According to r2SCAN, dimagnesium silicate (space group Cmc2$_1$, no. 36) (-1.2% biaxial strain in the (001) plane) has a static dielectric constant of 13. Experiment gives unstrained Mg2SiO4 (Pnma) a static permittivity of 6.22. At the PBEsol level, AlGaBAs$_3$ (space group C222$_1$, no. 20) (remark: doubtful) shows a static dielectric constant of 14. According to PBEsol, NaO (space group Cmce) has a static dielectric constant of 6. At the PBEsol level, AuAgK$_2$H$_6$ (space group I4/mmm, no. 139) (remark: doubtful) shows a static dielectric constant of 13. According to PBEsol, SrRa$_4$O$_5$ (space group I4/m, no. 87) (on the lattice of Ba4SrO5) has a static dielectric constant of 49. At the PBEsol level, M'-lutetium orthotantalate shows a static dielectric constant of 18. In the lab, it shows a static permittivity of 16.2 (M'-type fergusonite, P2/a, ceramic, 300 K, infrared reflectivity fit). According to PBEsol, Al$_3$BP$_3$As (space group Pmm2, no. 25) (remark: doubtful) has a static dielectric constant of 12. At the r2SCAN level, AlZnCsF$_6$ (space group P312, no. 149) shows a static dielectric constant of 5. According to PBEsol, dilead trioxide (space group P2$_1$/c, no. 14) (+3% uniaxial strain along [100]) (remark: doubtful) has a static dielectric constant of 33. Experiment gives unstrained Pb2O3 (P21/c) a static permittivity of 15 (powder, 300 K, dielectric measurement). According to r2SCAN, GaNaFr$_2$Cl$_5$F (space group I4mm, no. 107) (+5.4% shear strain between [110] and [001]) has a static dielectric constant of 9. At the r2SCAN level, Mg5ZnS3Se3 (space group R3) shows a static dielectric constant of 7. According to LDA, Cd$_3$MgSeTe$_3$ (space group Amm2, no. 38) (remark: doubtful) has a static dielectric constant of 11. According to PBEsol, Mg$_3$CdS$_2$Te$_2$ (space group Pm, no. 6) (+1.5% biaxial strain in the (001) plane, other dimensions held) (remark: doubtful) has a static dielectric constant of 9. According to r2SCAN, Zn$_2$HgBeS$_4$ (space group R3m, no. 160) (-0.75% uniaxial strain along [1-100]) has a static dielectric constant of 11. According to PBEsol, Hf$_5$Ti$_2$C$_7$ (space group R3m, no. 160) (remark: doubtful) has a static dielectric constant of 27. According to PBEsol, CsAuZnTe2 (space group Cmme) has a static dielectric constant of 13. At the r2SCAN+D4 level, Cd$_2$SiTe$_4$ (space group I$\bar{4}$2m, no. 121) shows a static dielectric constant of 10. According to r2SCAN, RbBrCl$_2$ (space group R$\bar{3}$m, no. 166) has a static dielectric constant of 9. At the PBEsol level, RhAg$_2$CsF$_6$ (space group R$\bar{3}$, no. 148) (-0.8% uniaxial strain along [11-20]) shows a static dielectric constant of 7. At the PBEsol level, CdCu$_2$I$_4$ (space group I$\bar{4}$2m, no. 121) (remark: doubtful) shows a static dielectric constant of 8. According to PBEsol, M'-yttrium orthotantalate (space group P2/c, no. 13) (-1% biaxial strain in the (010) plane) has a static dielectric constant of 16. At the r2SCAN level, TiGeSi$_2$O$_8$ (space group Immm, no. 71) (+1.6% biaxial strain in the (001) plane, other dimensions held) shows a static dielectric constant of 23. At the PBEsol level, WMoLiCs$_3$O$_8$ (space group P3m1, no. 156) shows a static dielectric constant of 8. According to LDA, Li2CdI4 (space group P-42m) (+2.4% biaxial strain in the (001) plane) has a static dielectric constant of 6.